Simulation summary

| crystal | symmetry | case | theory | remark | result | observed |
|---|---|---|---|---|---|---|
| CaGeN₂(110) | I-42d, #122 | 7.7 Å thick layer | PBEsol | - | avg. NN distance r_NN 1.948 Å; slab thickness between the outermost nuclei 6.494 Å; shortest interatomic distance d_min 1.754 Å | - |
| TaNbO₅ | Pmc2₁, #26 | Ru on the Ta site (Ru(Ta)), 1 out of 4 | BLYP | - | total spin moment per cell 1 μ_B; maximum local spin moment 0.557 μ_B | - |
| RuSe2 | Pa-3 | Bi substituting for Ru, 1 in 8 | r2SCAN | - | unit-cell parameter a 6.101 Å; average distance from the impurity site to the 6 nearest atoms 2.808 Å; relative variation of the volume per atom 6.697 % | - |
| O1-NiO2 | P-3m1 | sheet, 1 layer | vdW-DF | - | cleaving energy 0.41 J m-2 | - |
| MnNiTe₂ | R-3m, #166 | - | PET-OMat-S (machine-learned potential) | - | isotropic shear modulus μ (Hill approximation) 27.02 GPa; Young's modulus (Voigt–Reuss–Hill average) 69.56 GPa; C11 92.39 GPa; C12 29.42 GPa; C13 44.09 GPa; C33 70.53 GPa | - |
| Ba2TiSnO6 | Fm-3m | - | PBE+U | - | V/N 14.0 A^3/atom | - |
| anatase-type SnO2 | I41/amd | - | revPBE+D3(BJ) | - | V/N 14.2 A^3/atom | SnO2 (P42/mnm): volume = 11.92 Å³/atom (diffraction) |
| As₂Si₃O₉ | P6₃/m, #176 | two-dimensional crystal, 2 layers thick | PBE+D3(BJ) | - | VBM depth below vacuum 6.57 eV | - |
| WSSe | Pm | neutral S vacancy (site 2 of 4), 24-atom cell | r²SCAN+D3(BJ) | - | mean outward relaxation of the nearest neighbours around the defect -0.053 Å; largest displacement magnitude among host-lattice atoms 0.087 Å | - |
| FePd | R-3m | Mn substituting for Fe, 1 in 16 | MACE-MPA-0 (machine-learned potential) | - | energy of substitution -0.15 eV | - |
| CsRbCd₂F₆ | Fm-3m, #225 | - | PET-MAD-S 1.6 (machine-learned potential) | - | Debye characteristic temperature from elastic data 290.0 K | - |
| MgYRu | Cmcm | - | PBEsol | - | unit-cell parameter a 5.845 Å; cell parameter along the b axis 9.071 Å; c lattice constant 8.864 Å; density 6.056 g/cm^3; avg. NN distance r_NN 2.755 Å; shortest interatomic distance d_min 2.678 Å | - |
| BaCu₂PAs | I4mm, #107 | - | r2SCAN | - | DOS within ~0.2 eV of E_F 0.453 states/eV per atom | - |
| SnSi5C6 | P3m1 | neutral H interstitial, 36-atom cell | PBE | - | largest displacement magnitude among host-lattice atoms 0.158 Å | - |
| AgAuO | Cmme, #67 | neutral missing O atom (v(O)), 24-atom simulation cell | PBEsol | - | theoretical largest energy gap near the Fermi level 0.785 eV; theoretical E_gap (HOMO-LUMO) 0.785 eV | - |
| Sc₂InGaO₆ | R3, #146 | - | PBE | - | effective mass of electrons 0.38 m0 | - |
| RuRhAl₂ | P4/mmm, #123 | - | PW91 | - | DOS within ~0.2 eV of E_F 0.398 states/eV per atom; average Fermi velocity 5.562 10⁵ m/s | - |
| Pb5S3Se2 | R-3m | (11-20) surface, 6.3 Å film | r2SCAN | - | γ_surf 0.59 J m-2 | - |
| Mo₄S₅Se₃ | P3m1, #156 | Fe on the Mo site (Fe(Mo)) (site 3 of 4), 8.33% Fe substitution | rev-vdW-DF2 | doubtful | total spin moment per cell 1.996 μ_B; maximum local spin moment 1.237 μ_B | - |
| YAlO₃ | Imma, #74 | Ti on the Y site (Ti(Y)), 1 out of 8 | AM05 | doubtful: it includes the strain energy of another functional's geometry | energy of substitution 3.55 eV | - |
| PtCu₂(001) | I4/mmm, #139 | 14.7 Å thick layer | PBEsol | - | avg. NN distance r_NN 2.529 Å; slab thickness between the outermost nuclei 13.32 Å; shortest interatomic distance d_min 2.470 Å | - |
| Ni2CuZn | Fm-3m | (110) surface, 4.0 Å film | PBEsol | - | γ_surf 1.91 J m-2 | - |
| BaTiO₃ | Pmm2, #25 | N on the O site (N(O)) (site 2 of 3), 1-in-24 doping, with +0.8% equibiaxial strain parallel to (100) | HSE06 | - | theoretical E_gap (HOMO-LUMO) 2.000 eV; total spin moment per cell 1 μ_B; maximum local spin moment 0.612 μ_B | - |
| CrFeB4 | P-6m2 | - | PBE | - | DOS within ~0.4 eV of E_F 0.472 states/eV per atom | - |
| BiIn₃O₆ | R3, #146 | Pb on the In site (Pb(In)) (site 3 of 3), 1 out of 9 | PBE | - | total spin moment per cell 0.992 μ_B; maximum local spin moment 0.192 μ_B | - |
| InGaAs₂(010) | Cm, #8 | 8.4 Å thick layer | PBE | - | γ_surf 0.47 J m-2 | - |
| Bi₃SbSe₃Te₃ | - | neutral missing Te atom (v(Te)) (next to 4 Bi and 2 Sb) in a sheet, 20-atom host supercell, chemical potentials taken from the elemental phases | PET-OMat-S (machine-learned potential) | - | formation energy 1.81 eV | - |
| CaMgSi(010) | Pnma, #62 | 8.8 Å thick layer | r2SCAN | doubtful: it includes the strain energy of another functional's geometry | γ_surf 1.08 J m-2 | - |
| ScIn₂AlN₄ | P2/m, #10 | - | PBE | - | direction-averaged hole mass m_h (harmonic mean) 0.463 m0 | - |
| VWTa2Ge2Si6 | I4mm | - | PBEsol | doubtful | energy of mixing ΔE_mix (reference states: WTaGeSi₃ and VTaGeSi₃, both in space group P4mm) -6.622 meV/atom | - |
| MgZnSe2 | P63mc | under +1.2% of biaxial strain in the (0001) plane (on the ordered crystal's own axes) | PBE | - | unit-cell parameter a 4.197 Å; c lattice constant 13.45 Å | - |
| InGaSe₂ | Pmn2₁, #31 | - | PBEsol | doubtful: the k-points may have missed a band edge, or a crossing of bands | theoretical largest energy gap near the Fermi level 0.751 eV; theoretical E_gap (HOMO-LUMO) 0.751 eV | - |